Simulation summary

formula; space group; system; experiment; theory; remark; result
Ti3Co5B2; P4/mbm; neutral Ti vacancy (8-fold site), 40-atom cell; -; HISS; -; N(E) within ~0.4 eV of EF 0.274 states/eV per atom
alpha-cristobalite GeO2; P41212; (001) surface, 9.0 Å film; bulk GeO2 (rutile, P42/mnm): band gap = 4.68 eV (10 K, optical absorption); r²SCAN+D3(BJ); -; theoretical Eg (direct) 2.775 eV
Os2LaB2; Fddd, #70; -; -; r²SCAN+D3(BJ)+SOC; -; N(E) within ~0.4 eV of EF 0.435 states/eV per atom
Mg2Sc6N; Fm-3m; neutral Mg-on-Sc antisite, 36-atom cell, from the pure elements; -; r²SCAN+D3(BJ)-ATM; -; formation energy E_f 0.50 eV
In3RhLa3Si2; P31m, #157; neutral silicon monovacancy, supercell size: 27 atoms; -; r²SCAN; -; "average outward movement of the atoms coordinating the defect site -0.010 Å; largest host-atom relaxation distance 0.097 Å"
In2Te3; R-3c; (0001) surface, 10.0 Å film; -; r²SCAN+D3(BJ); doubtful: it includes the strain energy of another functional's geometry; surface energy γ 0.12 J/m^2
Sr5Ga2; C2/c; -; -; GGA-PBEsol; -; "N(E) within ~0.4 eV of EF 1.064 states/eV per atom; Hill-averaged shear modulus GH 8.88 GPa; Hill Young's modulus EH 23.11 GPa; Poisson's ratio (Hill) 0.302; longitudinal acoustic velocity (polycrystalline average) 2.975 km s⁻¹; polycrystalline transverse sound velocity 1.584 km s⁻¹"
BiF2Cl; -; (001)-oriented slab, film thickness ~14 Å, plane indexed on the ordered lattice, H replacing the outermost F atoms; -; MS-B86bl; -; E_vac − E_CBM 3.65 eV
CaGe3S4; Pm, #6; neutral calcium monovacancy, supercell size: 32 atoms; -; rVV10; -; "average outward movement of the atoms coordinating the defect site 0.077 Å; largest host-atom relaxation distance 0.184 Å"
PdPt; P-6m2, #187; (11-20) slab, 9.5 Å thick; -; EAM (force field); -; surface energy γ 2.20 J/m^2
TiHfSe3Te; P21/m, #11; neutral copper at an interstitial site, 24-atom supercell, referenced to the pure elements; -; HSE06+D3(BJ); doubtful: it includes the strain energy of another functional's geometry; formation energy E_f 0.15 eV
chalcopyrite magnesium germanium phosphide; -; arsenic incorporated on the magnesium sublattice, substituted fraction x = 1/8; -; HSE; doubtful: it includes the strain energy of another functional's geometry; substitution energy E_sub 3.31 eV
NaLi7; Im-3m; -; -; RPA@r²SCAN; doubtful: it includes the strain energy of another functional's geometry; mixing energy relative to Na and Li in the Im-3m structure 18.33 meV/atom
Co12MoNbTa2; C2, #5; neutral tantalum monovacancy, 32-atom supercell, referenced to the pure elements; -; LDA; doubtful: it includes the strain energy of another functional's geometry; formation energy E_f 5.83 eV
OsCoF6; R-3, #148; zinc incorporated on the cobalt sublattice, substituted fraction x = 1/4; -; GGA-PBEsol; -; maximum atom-resolved spin moment 2.574 Bohr magnetons
Cu4ZnCdGe2S2Se6; Cm; -; -; HSE; -; theoretical energy band gap 1.08 eV